Calculated properties

When W2ZnCuSr4O12 in #83 is calculated with r2SCAN, the average volume per atom is 12.4 A^3/atom. We ran r²SCAN+rVV10 on SrPo in Fm-3m and found that its average volume per atom is 39.5 A^3/atom. Experiment gives SrPo (Fm-3m) a volume of 39.23 Å³/atom (diffraction). We ran r²SCAN+rVV10 on Ga5Sr in #191 and found that its average volume per atom is 20.7 A^3/atom. When VBaKO4 in #62 is calculated with r²SCAN+rVV10, the average volume per atom is 16.6 A^3/atom. When it is measured, the volume is 16.99 Å³/atom (diffraction). We ran r2SCAN on NaNdC2O6 in #26 and found that its average volume per atom is 11.5 A^3/atom. We ran r2SCAN on CoZr3Ge2 in #62 and found that its average volume per atom is 18.4 A^3/atom. When ZrHfAs in #58 is calculated with r2SCAN, the average volume per atom is 20.0 A^3/atom. We ran r2SCAN on Pt5Sc3 in #189 and found that its average volume per atom is 17.6 A^3/atom. When GaCo5 in #12 is calculated with r2SCAN, the average volume per atom is 11.3 A^3/atom. We ran HSE06 on AgZn2O(BO3) in P21/c and found that its average volume per atom is 12.4 A^3/atom. When AgCuAl2Te4 in I-4 is calculated with r²SCAN+rVV10, the average volume per atom is 28.6 A^3/atom. We ran r2SCAN on VTaB3 in #63 and found that its average volume per atom is 9.1 A^3/atom.